DFT results

HfZrNbN3 in P3m1 by PBE => ΔH_f -1.49 eV atom⁻¹
FeLa2BiO6 in R-3, +1.6% uniaxial strain along [1-100] by PBEsol => net magnetization 0.50 μB per atom
MnAs in Pnma, -1.5% biaxial strain in the (001) plane by PET-OMat-S (machine-learned potential) => elastic strain energy 4.706 meV atom⁻¹, avg. in-plane stress (+ = tension) -3.694 GPa
TiNbO4 in Cmmm, +1% uniaxial strain along [001] by PET-OMat-S (machine-learned potential) => elastic strain energy 1.038 meV atom⁻¹, uniaxial normal stress (compression negative) 2.788 GPa
Ti2Ga2SnGe in P4mm, -2.4% biaxial strain in the (001) plane by PBEsol => cell parameter a 3.938 Å, lattice constant c 6.564 Å, crystallographic density D_x 6.959 g cm⁻³, average nearest-neighbor distance 2.646 Å, shortest bond length from Sn to its first coordination sphere 2.601 Å, largest Sn–ligand distance in the first coordination shell 2.872 Å
sphalerite (ZnS), +1% biaxial strain in the (111) plane by PBEsol => elastic strain energy 1.811 meV atom⁻¹, avg. in-plane stress (+ = tension) 1.604 GPa
ordered Si0.5Ge2.5N4 in Pm, -1% biaxial strain in the (010) plane by PBE+D3(BJ) => hole effective mass (harmonic mean over directions) 1.508 mₑ
hexagonal GeSb4Te7 in P-3m1, -0.8% biaxial strain in the (0001) plane by rVV10 (remark: without LO-TO splitting) => maximum zone-center phonon frequency (no LO-TO splitting) 161 1/cm
NaSbO3 in P4/mbm, at 8 GPa by LDA => cell parameter a 5.270 Å, lattice constant c 3.882 Å, crystallographic density D_x 5.937 g cm⁻³, average nearest-neighbor distance 2.022 Å, Sb-site bond length averaged over the 6 nearest neighbours 1.940 Å [lab value: NaSbO3 (brizziite, R-3) at ambient pressure: density = 4.95 g/cm³ (calculated from X-ray cell)]
InGaAlP3 in P3m1, +2% biaxial strain in the (0001) plane by PBE => effective mass of electrons 0.13 mₑ
ThLa in Pm-3m by PBEsol => volume 31.8 Å3/atom
GaLuO3 in Cm by MACE-MPA-0+D3(BJ) (machine-learned potential) (remark: doubtful: the cells may differ in a second way, such as a distortion that only some of them made, so their differences needn't come from the stated change) => B_0 175 GPa
ScPb2NbO6 in Pmm2, +1.6% uniaxial strain along [010], other dimensions held by HSE03 => computed lowest direct band-gap energy E_dir 3.299 eV [lab value: unstrained ScPb2NbO6 (alloy, Pm-3m): band gap = 3.2 eV (optical absorption edge)]
CuInGeSe4 in I-4, -1% biaxial strain in the (001) plane by PBE+D3(BJ) => elastic strain energy 0.587 meV atom⁻¹, avg. in-plane stress (+ = tension) -0.381 GPa
CrGa4 in C2/m by PET-OMat-S (machine-learned potential) (remark: doubtful: it relaxed to a cell whose proportions differ from the given one's by over 8%) => modulus of rigidity (Hill average) 29.37 GPa, Hill-averaged Young's modulus 80.56 GPa, ν_VRH 0.371, speed of sound (longitudinal, polycrystalline) 4.454 km s⁻¹, polycrystalline transverse sound velocity 2.015 km s⁻¹, Debye temperature from elastic constants 273.1 K
Hf2GaAl in Cmmm, +2% biaxial strain in the (010) plane by r2SCAN => density of states within about 0.2 eV of the Fermi energy 0.709 states/eV per atom
LuFe6Ge3Si3 in P-6m2, +0.8% uniaxial strain along [0001] by vdW-DF-C09 => net magnetization 0.54 μB per atom
ordered GeS0.5Se0.5 in P21/c by rVV10 => effective mass of electrons 0.31 mₑ
hcp Cu in P63/mmc, +3% biaxial strain in the (11-20) plane by LDA => volume 11.5 Å3/atom [lab value: unstrained Cu (Fm-3m): volume = 11.83 Å³/atom (diffraction)]
Al4Sb3Bi in P-4m2 by PBE (remark: doubtful) => ε(0) 16.6
corundum-type Mg4Ta2O9 in P-3c1, +2.4% biaxial strain in the (11-20) plane, other dimensions held by r2SCAN => average nearest-neighbor distance 1.982 Å, shortest bond length from Ta to its first coordination sphere 1.910 Å, largest Ta–ligand distance in the first coordination shell 2.150 Å
GeSiN2 in R3m, -1% biaxial strain in the (0001) plane by PBE+D3(BJ) => volume 12.9 Å3/atom
Zr2Ir in I4/mcm by r2SCAN => volume 20.4 Å3/atom
Bi2S3 in R-3m by PET-OMAD-S+D3(BJ) (machine-learned potential) (remark: without LO-TO splitting) => maximum zone-center phonon frequency (no LO-TO splitting) 273 1/cm